Computed values

compound & symmetry & method & volume [Å³/atom] & lab value \\
\hline
WVNaO$_6$ & Cm & PBEsol & 13 & - \\
LiOH & Ama2 & HSE06 & 8 & LiOH (P4/nmm): volume 9.08 Å³/atom (diffraction) \\
GeAs & R3m & r2SCAN+D4 & 24 & - \\
Pb$_3$Zn$_3$Ca$_2$Sr & P3m1 & r²SCAN & 27 & - \\
ZrAsH & P63/mmc & PBE & 14 & - \\
NpLa$_2$O$_6$ & C2/m & r²SCAN & 14 & - \\
AgP$_2$O$_6$ & P2$_1$ & r²SCAN & 17 & - \\
MgCsAs & P4/nmm & PBE & 32 & - \\
Bi$_2$BaS$_4$ & R-3m & r2SCAN+rVV10 & 28 & - \\
MnSe & P4/nmm & r²SCAN & 25 & MnSe (P63mc): volume 24.70 Å³/atom (diffraction) \\
NaN$_3$ & Pnnm & HSE06 & 14 & - \\
kagome SnFe & - & PBE & 18 & volume 18.15 Å³/atom (diffraction) \\
Rb2HgPdF6 & Fm-3m & r²SCAN & 17 & - \\
CdAl2GeN4 & Pc & r²SCAN & 12 & - \\
Sn$_2$MnLiS$_6$ & C2/m & PBE & 22 & - \\
TaHfAlO$_6$ & P4$_2$nm & PBE & 11 & - \\
MgI$_2$O$_6$ & P2$_1$ & PBE0 & 15 & - \\
hausmannite (Mn$_3$O$_4$) & - & PBE & 11 & volume 11.21 Å³/atom (diffraction) \\
Rb2CuSbBr6 & Fm-3m & HSEsol & 31 & - \\
NbS$_2$Br$_2$ & C2/m & r²SCAN & 26 & - \\
HfCo6Be6 & C2/m & r²SCAN & 10 & - \\
BiMn$_4$O$_{12}$Se$_3$ & P1 & r²SCAN & 12 & - \\
NiSr$_2$SbO$_6$ & I4/m & r²SCAN & 12 & - \\
HgTl$_3$Br$_5$ & I4/mcm & r2SCAN+rVV10 & 32 & - \\